First-principles data

Calculations on LaYC₃ [I2₁3, cubic] with DFT (r2SCAN) yield an unscreened Drude ħω_p of 1.39 eV, a first (lowest) plasmon energy of 13.60 eV, a −Re(ε)/Im(ε) at a wavelength of 633 nm of 1.0, a solar energy absorption of an opaque layer of 45 %, a daylight transmittance of a 10 nm film of 59 % and a mean imaginary dielectric constant ε₂ due to interband transitions at wavelengths of 800 to 2500 nm of 40.

With DFT (r2SCAN), we obtain for LaIrIn₃ [Pnma, orthorhombic] a N_5d(EF) of La in states/(eV·La atom) of 0.48, a N_4f(EF) of La in states/(eV·La atom) of 0.088, a N_5d(EF) of Ir in states/(eV·Ir atom) of 0.38, a N_5s(EF) of In in states/(eV·In atom) of 0.029 and a N_5p(EF) of In in states/(eV·In atom) of 0.25.

With DFT (r2SCAN), we obtain for La2Pd3InAl4 [P-4m2] a calculated VBM–CBM gap of 0.0 eV.

With DFT (r2SCAN), we obtain for CaAgP [Pnma, orthorhombic] an Ag 4d orbital occupancy per atom of 9.9, a silver 4d band centre (filled states only, valence band top at zero) of -5.27 eV, a P 3p orbital occupancy per atom of 4.7 and a phosphorus 3p band centre (filled states only, valence band top at zero) of -2.91 eV.

Calculations on La₅P₄O [I4, tetragonal] with r2SCAN+rVV10 yield a N(EF) of 0.23 per eV per atom.

With DFT (r2SCAN), we obtain for PdAg₂F [P4/mmm, tetragonal] an average QTAIM atomic volume of Pd of 16.5 Å^3, an average QTAIM atomic volume of Ag of 15.5 Å^3 and an average QTAIM atomic volume of F of 10.8 Å^3.

With DFT (r2SCAN), we obtain for Co₃GaGe₂ [P6/mmm, hexagonal] an optical absorption per unit volume of a small spherical particle in water between 400 and 700 nm of 16 μm²/μm³ and an optical absorption per unit volume of a small spherical particle in water between 700 and 1350 nm of 4.7 μm²/μm³.

With r2SCAN+rVV10, we obtain for LaPtSb [P6₃mc, hexagonal] a resistivity–mean free path product along the worst axis of 130 ×10⁻¹⁶ Ω m².

With r2SCAN+rVV10, we obtain for AgMn₂Te₄ [Fd3̄m, cubic] a N(EF) of 0.43 per eV per atom.

With r2SCAN+U, we obtain for K3Cu2VCl9 [P-3m1] a magnetic moment on the copper atom of 0.33 Bohr magnetons and a magnetic moment on the vanadium atom of 1.79 Bohr magnetons.

With DFT (r2SCAN), we obtain for Mg₃CoPd₂In₃ [P6̄2m, hexagonal] (remark: metallic, and in good metals electrons carry most of the heat) a Pugh's ductility index (B/G) of 2.20, a P-wave velocity VP of 4.31 km s⁻¹, a transverse sound velocity of 2.29 km s⁻¹, an average elastic wave velocity vm of 2.56 km s⁻¹, a TD of 291 K and a κL,min of 0.72 W/m-K.

Calculations on K₂Po₅ [C2/m, monoclinic] with r2SCAN+rVV10 yield a K 3p orbital occupancy per atom of 6.0, an occupied K 3p band center relative to the Fermi level of -14.66 eV, a Po 6p orbital occupancy per atom of 4.3 and an occupied Po 6p band center relative to the Fermi level of -2.44 eV.

With DFT (r2SCAN), we obtain for Y3Pt8Zn [R3m] an ωp of 3.38 eV, an RMS Fermi velocity of 4.05 ×10⁵ m/s, a λ × ρ0 of 18.8 ×10⁻¹⁶ Ω m², a minimum unscreened plasma frequency of 3.29 eV, a maximum plasma frequency of 3.55 eV and a figure of merit ρλ along the optimal transport axis of 17.7 ×10⁻¹⁶ Ω m².

With DFT (r2SCAN), we obtain for BeP₂ [P4₁2₁2, tetragonal] a me* of 0.93 m_0.

With DFT (r2SCAN), we obtain for TlV₂O₄(IO₃)₃ [Ima2, orthorhombic] a volume of 15 A^3/atom. Measurements on it find a volume of 15.23 Å³/atom (293 K, diffraction).

Calculations on Mn2Pt9Al [P4/mmm] with DFT (r2SCAN) yield a ΔHf of -0.6 eV atom⁻¹.

Calculations on C₇H₄CuNS₂ [I4̄, tetragonal] with r2SCAN + SOC yield a valence-band spin splitting of 0.00 meV and a conduction-band spin splitting of 0.00 meV.

Calculations on Ag₂Co₃(P₂O₇)₂ [P1̄, triclinic] with r2SCAN+U yield a rigidity modulus of 36.9 GPa, an elastic modulus (E) of 99.1 GPa, a negative ratio of transverse to axial strain of 0.34, a density ρ of 4.67 g/cm3, a B of 102 GPa and an elastic anisotropy index Aᵁ of 0.58.

With r2SCAN+rVV10, we obtain for C₄H₁₂CaO₁₀ [P1̄, triclinic] a valence-band separation Ev1 − Ev2 of 0.03 eV.

With DFT (r2SCAN), we obtain for Ca₂Pt₄Ga₃Si [P4̄m2, tetragonal] a reflectivity for light of wavelength 450 nm of 58 %, a reflectivity for light of wavelength 550 nm of 66 %, a reflectivity for light of wavelength 633 nm of 67 % and a reflectivity for light of wavelength 650 nm of 67 %.

Calculations on MgCoFe₄O₈ [R3m, rhombohedral] with r2SCAN+U yield a Co quadrupolar coupling magnitude of 1.09 MHz and a highest pure quadrupole resonance frequency of cobalt of 0.234 MHz.

With r2SCAN+rVV10, we obtain for CsKAuP [P2₁/m, monoclinic] a me* of 0.35 m_0.

Calculations on Hf₂Pt₃ [I4/mmm, tetragonal] with DFT (r2SCAN) yield a Fermi-level density of states g(EF) in the presence of SOC of 0.41 per eV per atom and an atomization energy per atom with SOC of 6.66 eV atom⁻¹.

Calculations on LiAgV2O4F4 [P2/c] with r2SCAN shifted to the HSE06 gap yield a principal refractive index at 589 nm (37° from a) of 2.20, a refractive index at 589 nm for light polarized along b of 2.27 and a refractive index at 38° from [001] at a wavelength of 589 nm of 2.42.

Calculations on Ti₂CrIr [P4/mmm, tetragonal] with DFT (r2SCAN) yield a Cr quadrupolar coupling magnitude of 14.9 MHz and a highest pure quadrupole resonance frequency of chromium of 7.46 MHz.

Calculations on TlFeCl₃ [C2/m, monoclinic] with r2SCAN+U+rVV10 yield a ΔHf of -1.2 eV atom⁻¹.

Calculations on CeVF₆ [C2/m, monoclinic] with r2SCAN+U yield an electron effective mass along b of 7.5 m_0, a conduction-band effective mass at 2° from the c axis of 13 m_0 and a me* (2° from a*) of 29 m_0.

Calculations on SiS₂ [I2₁2₁2₁, orthorhombic] with DFT (r2SCAN) yield a C44 of 21.2 GPa, a C55 of 66.2 GPa and a C66 of 13.2 GPa.

With DFT (r2SCAN), we obtain for Mg₆InSn₁₂ [R3̄, rhombohedral] a N(EF) of 0.46 per eV per atom.

With r2SCAN+U, we obtain for K₃Mn₄F₁₂ [Im3̄m, cubic] an optical absorption per unit volume of a small spherical particle in water between 400 and 700 nm of 0.43 μm²/μm³ and an optical absorption per unit volume of a small spherical particle in water between 700 and 1350 nm of 8.0 μm²/μm³.

With DFT (r2SCAN), we obtain for CaS₃O₁₀ [P2₁/c, monoclinic] a bulk modulus of 31 GPa.

With r2SCAN+U, we obtain for NiAu₂GeO₄ [P2/m, monoclinic] a Vzz at the Ni nucleus of 3.01 ×10²¹ V/m², an asymmetry parameter of the electric field gradient at Ni of 0.06, a Ni quadrupolar coupling magnitude of 11.8 MHz, a highest pure quadrupole resonance frequency of nickel of 5.90 MHz, a Vzz at the Ge nucleus of -8.63 ×10²¹ V/m² and an asymmetry parameter of the electric field gradient at Ge of 0.64.